Calculated properties

When Ga3PAs2 (space group P63mc) is calculated with r2SCAN+D3(BJ) (remark: doubtful: it includes the strain energy of another functional's geometry), the heat of formation is -0.45 eV per atom. We ran r2SCAN on antifluorite Li2Te (space group Fm-3m) (at 0.5 GPa) and found that its electron effective mass m* is 0.35 m₀. When Li13Sn5 (space group P-3m1, #164) (external pressure of 3 GPa) is calculated with r2SCAN, the average volume per atom is 16.6 Å3/atom. As measured, Li13Sn5 (P-3m1) at ambient pressure has a volume of 18.20 Å³/atom (diffraction). We ran PBEsol on Ga2PAs (space group P3m1, #156) (+4.5% biaxial (0001) strain at constant perpendicular cell length) and found that its calculated band gap E_g is 0.30 eV. As measured, unstrained Ga2PAs (alloy, F-43m) has a band gap of 2.0 eV (300 K). We ran r2SCAN on Co2Si (space group P6_3/mmc, #194) (external pressure of 6 GPa) and found that its average volume per atom is 10.1 Å3/atom. Experiment gives Co2Si (Pnma) at ambient pressure a volume of 10.89 Å³/atom (diffraction). When Ti3MoSe4Te4 (space group P3m1, #156) (lattice fixed to that of W3MoSe4Te4) is calculated with RPBE, the density of states within about 0.4 eV of the Fermi energy is 0.587 states/eV per atom. When Ti2SiGe (space group P-6m2, #187) (under biaxial strain of -2.4% in the (0001) plane) is calculated with PBEsol, the lattice constant a is 3.393 Å, the c-axis lattice parameter is 6.659 Å, the density is 4.915 g/cm^3, the average nearest-neighbour interatomic distance is 2.558 Å, the minimum first-shell coordination distance d_min of Ti is 2.546 Å and the maximum distance from Ti to its first-shell neighbors is 2.596 Å. We ran PBE+D2 on Co2NiSi6 (space group Fmmm, #69) and found that its density of states within about 0.4 eV of the Fermi energy is 0.278 states/eV per atom. We ran GW (G0W0 from PBE) on ferroelectric orthorhombic HfO2 and found that its calculated band gap E_g is 5.88 eV. Experimentally, HfO2 (monoclinic, P21/c) has a band gap of 6.0 eV (approximate). We ran PBE+U on AgFe3F10 (space group Cc, #9) and found that its heat of formation is -2.27 eV per atom. We ran PBE on Cr2PI (space group Pmn2_1, #31) (under uniaxial strain of +1% in the [001] direction) and found that its average volume per atom is 20.0 Å3/atom. When AsSe (space group Fm-3m, #225) (lattice fixed to that of AsTe) is calculated with MACE-MPA-0 (machine-learned potential), the Hill shear modulus is 22.07 GPa, the VRH Young's modulus is 53.17 GPa, the elastic modulus C11 is 91.72 GPa, the elastic modulus C12 is -0.84 GPa, the elastic modulus C44 is 12.76 GPa and the Hill-averaged Poisson ratio is 0.205. In experiments on unstrained AsSe (amorphous), the Young's modulus is 12.96 GPa.